{"compound": "In3AlN2As2", "space_group": "Pm", "method": "r2SCAN", "average volume per atom [Å³/atom]": 22.2}
{"compound": "K2ZrTaN6", "space_group": "P4/mmm", "system": "P4/mmm order with 33% unlike pairs", "method": "r²SCAN+SOC", "average volume per atom [Å³/atom]": 14.9}
{"compound": "Mn3PtPdNi7", "space_group": "Fmmm", "method": "PBEsol", "average volume per atom [Å³/atom]": 11.6}
{"compound": "MgAl10O16", "space_group": "R3m", "system": "-0.8% uniaxial strain along [1-100]", "method": "HSE06", "average volume per atom [Å³/atom]": 9.2}
{"compound": "C4H9Cl2F3O3PTeSb", "space_group": "P2_1/c", "method": "r²SCAN+D3(BJ)-ATM", "average volume per atom [Å³/atom]": 13.1}
{"compound": "Ga4N2PAs", "space_group": "P3m1", "system": "P3m1 order with 20% unlike pairs", "method": "PET-OMat-S (machine-learned potential)", "average volume per atom [Å³/atom]": 16.7}
{"compound": "SrTiH4", "space_group": "R-3m", "system": "at 8 GPa", "method": "PBEsol", "average volume per atom [Å³/atom]": 9.4}
{"compound": "Nb3Zr2W3", "space_group": "Immm", "method": "HSE06", "average volume per atom [Å³/atom]": 18.0}
{"compound": "Ti3SiGe", "space_group": "Cmcm", "method": "PBEsol", "average volume per atom [Å³/atom]": 16.2}
{"compound": "C6H16Cu2N2O12", "space_group": "P-1", "system": "at 1 GPa", "method": "r²SCAN+D3(BJ)", "average volume per atom [Å³/atom]": 8.5, "experimental value": "C6H16Cu2N2O12 (P-1) at ambient pressure: volume 9.22 Å³/atom (293 K, diffraction)"}
{"compound": "NaCaP", "space_group": "F-43m", "method": "PBEsol+D3", "average volume per atom [Å³/atom]": 24.9}
{"compound": "Nb3VO6", "space_group": "P6322", "method": "MACE-MPA-0 (machine-learned potential)", "average volume per atom [Å³/atom]": 12.3}